Computed values

compound; symmetry; case; functional; remark; highest phonon wavenumber at q = 0 (without LO–TO splitting) [cm^-1]; experimental value
ordered GaP0.8As0.2; R3m; on the lattice of Ga5P4Sb; PBEsol; without LO-TO splitting; 358; -
Rb4ZnSb2; R-3m; -; PBEsol; without LO-TO splitting; 279; -
TaNbSi2C4; P3m1; -; HSE06; without LO-TO splitting; 746; -
BrCa2Sb; P4/mmm; -; r²SCAN; without LO-TO splitting; 203; -
ordered Cd0.4Hg0.4Zn0.2Se; Cm; +1.5% biaxial strain in the (001) plane; PBEsol; without LO-TO splitting; 205; -
strontium magnesium nitride Sr3MgN; Pm-3m; -; PBEsol; without LO-TO splitting; 184; -
Ti6ZnGa; Pm-3; -; HSE06; without LO-TO splitting; 364; -
LaO2TeY; I4mm; -; LDA; without LO-TO splitting; 478; -
indium sulfide In2S3; C2/m; -; HSE06; without LO-TO splitting; 314; In2S3 (beta, I41/amd): highest zone-centre phonon = 368 cm⁻¹ (300 K, Raman)
Zn2Cd2STe3; C2; -; HSE06; without LO-TO splitting; 278; -
intermetallic ZrRhPdAu; Pmmm; -0.8% uniaxial strain along [010]; HSE06; without LO-TO splitting; 200; -
intermetallic Hf5Cd; P4/mmm; +2% uniaxial strain along [100]; PBEsol; without LO-TO splitting; 145; -
scandium zirconium nitride Sc2ZrN2; R-3m; -; r2SCAN+D3(BJ); without LO-TO splitting; 519; -
BN; P-6m2; at 4.5 GPa; r2SCAN+rVV10; without LO-TO splitting; 1389; BN (hexagonal, AA' stacking, P63/mmc) at ambient pressure: highest zone-centre phonon = 1367 cm⁻¹ (infrared spectroscopy)
Cl5SbSr4; Immm; -; r²SCAN; without LO-TO splitting; 200; -
ordered RbLiZn0.5Cd0.5Se2; C222; -; MACE-MPA-0+D3(BJ) (machine-learned potential); without LO-TO splitting; 360; -
monoclinic BaBiO3; C2/m; -2% biaxial strain in the (001) plane; r²SCAN; without LO-TO splitting; 538; unstrained BaBiO3 (breathing-distorted perovskite, C2/m): highest zone-centre phonon = 565 cm⁻¹ (Raman scattering)
AgBS2; Cc; at 4 GPa; r²SCAN; without LO-TO splitting; 951; -
Br6GeScTl; P312; on the lattice of ScTlGeCl6; r²SCAN; without LO-TO splitting; 269; -
LaPtSb; F-43m; -; optB88-vdW; without LO-TO splitting; 147; -
CaGeHIn; P3m1; -; HSE06; without LO-TO splitting; 1171; -
K3Ag3Bi2; R-3m; -; PBEsol; without LO-TO splitting; 179; -
barium rhodium boride BaRh3B2; P6/mmm; -2% biaxial strain in the (0001) plane; SevenNet-0 (machine-learned potential); without LO-TO splitting; 446; -
hafnium molybdenum carbide Hf3MoC4; Pm-3m; -; r²SCAN; without LO-TO splitting; 585; -
C3Ca3Se; Cmmm; +1% uniaxial strain along [010]; PET-MAD-S 1.6+D3(BJ) (machine-learned potential); without LO-TO splitting; 1682; -
B4NAs2Sb; I-42m; at 0.5 GPa; PBEsol; without LO-TO splitting; 845; -
magnesium vanadium chloride MgVCl6; R-3; -; MACE-MPA-0 (machine-learned potential); without LO-TO splitting; 319; -
CdIn2O6Si; R-3; -; PET-OMAD-S (machine-learned potential); without LO-TO splitting; 714; -
cubic HfO2; Fm-3m; -; PBEsol; without LO-TO splitting; 590; HfO2 (monoclinic, P21/c): highest zone-centre phonon = 774 cm⁻¹ (highest Raman-active mode, Raman spectroscopy)
scandium indium sulfide ScInS2; P63/mmc; -3% biaxial strain in the (0001) plane; PBEsol+D3(BJ)-ATM; without LO-TO splitting; 395; -
As3GaIn6Sb4; Cm; at 4 GPa; SOGGA; without LO-TO splitting; 260; -
NOTa; C2/m; -2.4% biaxial strain in the (001) plane; PBEsol; without LO-TO splitting; 1003; unstrained NOTa (P21/c): highest zone-centre phonon = 835 cm⁻¹ (powder, Raman at ambient conditions)